| formula | space group | functional | remark | result | measured |
|---|---|---|---|---|---|
| CrNb2O6 | P42/mnm | HSE06 | - | theoretical Eg^dir 1.03 eV | - |
| VCl3·6H2O | P21/c | HSE06 | - | theoretical Eg^dir 3.45 eV | - |
| CrNbO4 (chromium niobium oxide) | No. 60 | HSE06 | - | theoretical Eg^dir 3.52 eV | CrNbO4 (alloy, P42/mnm): band gap 2.39 eV (UV-vis diffuse reflectance) |
| Cu2MnPaO6 (copper manganese protactinium oxide) | No. 1 | HSE06 | - | theoretical Eg^dir 3.06 eV; theoretical E_gap with SO coupling 2.94 eV | - |
| Sr2PbMnO6 (strontium lead manganese oxide) | No. 14 | HSE06 | - | theoretical Eg^dir 1.88 eV; theoretical E_gap with SO coupling 1.64 eV | - |
| CsTlAs | C2/m | HSE06 | - | theoretical Eg^dir 0.77 eV; theoretical E_gap with SO coupling 0.39 eV; theoretical direct gap Eg,dir with spin-orbit coupling included 0.76 eV | - |
| RbLiCu2(SO4)2(OH)·H2O | No. 8 | r²SCAN+U | - | theoretical Eg^dir 0.34 eV | - |
| Sr6Fe5O15 | P1 | HSE06 | - | theoretical Eg^dir 1.92 eV | - |
| Rb3K(SeO3)2 | P-3m1 | HSE06 | - | theoretical Eg^dir 5.86 eV; theoretical E_gap with SO coupling 5.65 eV | - |
| C13H11NOS | No. 4 | HSE06 | - | theoretical Eg^dir 4.45 eV; theoretical E_gap with SO coupling 4.43 eV | - |
| LiAuGa2Te4 (lithium gold gallium telluride) | No. 82 | HSE06 | - | theoretical Eg^dir 1.50 eV; theoretical E_gap with SO coupling 1.25 eV; theoretical direct gap Eg,dir with spin-orbit coupling included 1.25 eV | - |
| β-NbON | - | r2SCAN | - | theoretical Eg^dir 2.12 eV | NbON (P21/c): optical gap 2.1 eV (at an unstated temperature, on a film) |
| PbMnCr2O8 | C2/m | HSE06 | - | theoretical Eg^dir 2.22 eV; theoretical E_gap with SO coupling 2.19 eV | - |
| NaIn2NpBr6 | R3 | HSE06 | - | theoretical Eg^dir 3.61 eV | - |
| TbNi(SO4)(OH)3 | No. 19 | HSE06 | 4f levels left out | theoretical Eg^dir 5.89 eV | - |
| C6H12O | No. 7 | HSE06 | - | theoretical Eg^dir 7.23 eV; theoretical E_gap with SO coupling 7.16 eV | - |
| Ca6Au2N3Cl | No. 164 | HSE06 | - | theoretical Eg^dir 1.45 eV; theoretical E_gap with SO coupling 1.33 eV; theoretical direct gap Eg,dir with spin-orbit coupling included 1.33 eV | - |
| Sr3P3O10Cl | No. 62 | HSE06 | - | theoretical Eg^dir 7.04 eV; theoretical E_gap with SO coupling 7.04 eV | - |
| Cs3Dy2TmSe6 (cesium dysprosium thulium selenide) | No. 12 | HSE06 | 4f levels left out | theoretical Eg^dir 3.05 eV | - |
| SO3 | No. 14 | GW (G0W0@r²SCAN) | - | theoretical Eg^dir 9.58 eV; Z(VBM) 0.81; quasiparticle renormalization factor Z at the CBM 0.85 | - |
| RaSr2Sb2 (radium strontium antimonide) | No. 164 | r²SCAN+rVV10 | - | theoretical Eg^dir 1.72 eV; theoretical E_gap with SO coupling 1.51 eV | - |
| Nd(S2O7)(HSO4) | P21/c | HSE06 | 4f levels left out | theoretical Eg^dir 7.52 eV | - |
| KRaSiO3(OH) | No. 4 | HSE06 | - | theoretical Eg^dir 5.39 eV; theoretical E_gap with SO coupling 5.33 eV; theoretical direct gap Eg,dir with spin-orbit coupling included 5.35 eV | - |
| C11H8Cl2N2OZn | No. 15 | HSE06 | - | theoretical Eg^dir 4.15 eV; theoretical E_gap with SO coupling 4.15 eV | - |
| C19H15BBrNO2 | P-1 | HSE06 | - | theoretical Eg^dir 2.73 eV; theoretical E_gap with SO coupling 2.73 eV | - |
| FeP4O11 | No. 14 | HSE06 | - | theoretical Eg^dir 3.95 eV | - |
| La2MgN2Cl2 | I4/mmm | HSE06 | - | theoretical Eg^dir 2.11 eV; theoretical E_gap with SO coupling 1.52 eV | - |
| Ca4Fe3CrO10 | P21/c | HSE06 | - | theoretical Eg^dir 3.04 eV | - |
| DyPaN2Se | No. 107 | HSE06 | 4f levels left out | theoretical Eg^dir 2.64 eV; theoretical E_gap with SO coupling 2.31 eV; theoretical direct gap Eg,dir with spin-orbit coupling included 2.40 eV | - |
| Cd2CoBr6 | P-31m | HSE06 | - | theoretical Eg^dir 3.60 eV | - |
| CaSe (calcium selenide) | No. 160 | HSE06 | - | theoretical Eg^dir 3.79 eV; theoretical E_gap with SO coupling 2.99 eV; theoretical direct gap Eg,dir with spin-orbit coupling included 3.72 eV | CaSe (NaCl structure, Fm-3m): smallest direct gap 4.9 eV (2 K, at X); CaSe (phase not stated): band gap 3.85 eV (2 K, indirect, X-Γ) |
| TbCuB5O10 | No. 72 | HSE06 | 4f levels left out | theoretical Eg^dir 4.64 eV | - |